niobium selenide (NbSe2) in P6_3/mmc, no. 194, neutral Va_{Se} defect, 24-atom simulation cell / PBE+D3(BJ) (remark: doubtful) / density of states within about 0.4 eV of the Fermi level 0.574 states/eV per atom
tungsten molybdenum silicide (WMoSi4) in P4/mmm, no. 123, (110) facet, 9.0 Å thick / DFT-r2SCAN / mean distance to the nearest neighbour 2.531 Å / distance between the film's outermost nuclei 6.884 Å / shortest distance between two atoms 2.507 Å
scandium indium gallium oxide (ScIn2GaO6) in R3, no. 146, neutral In_{Sc} defect, 40-atom simulation cell / DFT-PBEsol / mean outward shift of the defect site's first shell of neighbours 0.045 Å / largest shift of a host atom 0.064 Å
Ge1 O4 Si1 in P2_1/c, no. 14 / DFT (LDA) / formation energy -2.5 eV per atom
Al6As5P in P31m / SevenNet-l3i5 (machine-learned potential) / formation energy -0.5 eV per atom
tungsten sulfide (WS2) in P6_3/mmc, no. 194, two-dimensional (2D) nanosheet, number of layers: 2 / DFT (LDA) / calculated band gap 1.3 eV [observed: WS2 (monolayer 1H, P63/mmc): optical gap 2.1 eV (monolayer, 78 K, photoluminescence)]
(111) L12 Fe3Pt surface, 4.2 Å thick / revPBE / work function 4.6 eV
titanium tantalum silicide (TiTaSi4) in F222, no. 22, (110) facet, 6.2 Å thick / PET-OMAD-S (machine-learned potential) / surface energy 2.6 J/m²
Ge2 Pd1 Pt3 Si2 in Cc, no. 9 / PET-OMAD-S (machine-learned potential) / volume 15 Å³ per atom
(110) InSb-I surface, 7.0 Å thick / BLYP / electron affinity 4.0 eV [observed: electron affinity 4.59 eV (single crystal, (110) face, photoelectric threshold minus gap)]
W4S3Se5 in P3m1, As substituting for Se (site 3 of 5), 1 in 15 / r2SCAN+D3(BJ) / lattice constant a 3.253 Å / lattice constant c 25.46 Å / mean distance from the doped site to its 3 nearest neighbours 2.522 Å / change in volume per atom -0.499 %
GaAl2As3 in P3m1, Sb substituting for As (next to 1 Al and 3 Ga), 1 in 12 / HSE06@PBE / calculated widest gap near the Fermi level 1.627 eV / calculated gap between filled and empty levels 1.627 eV
calcium magnesium fluoride (CaMgF4) in P4/mmm, no. 123, Na_{Ca} defect, site fraction 1/4 / DFT-r2SCAN / net spin moment of the cell 1 μB / largest spin moment on one atom 0.082 μB
Ge2CO2 in I-4m2, sheet, 4 layers / PBE+D3(BJ) / calculated smallest direct gap 1.470 eV
HfZrTi2O8 in C222 / PBEsol+U (remark: doubtful: it includes the strain energy of another functional's geometry) / energy of mixing from HfTi3O8 and HfZr3O8 in the C222 structure 9.022 meV/atom
Co-Ni-Al compound CoNiAl2 in P2_1, no. 4 / MEAM (force field) (remark: without LO-TO splitting) / highest zone-center phonon frequency 448 cm⁻¹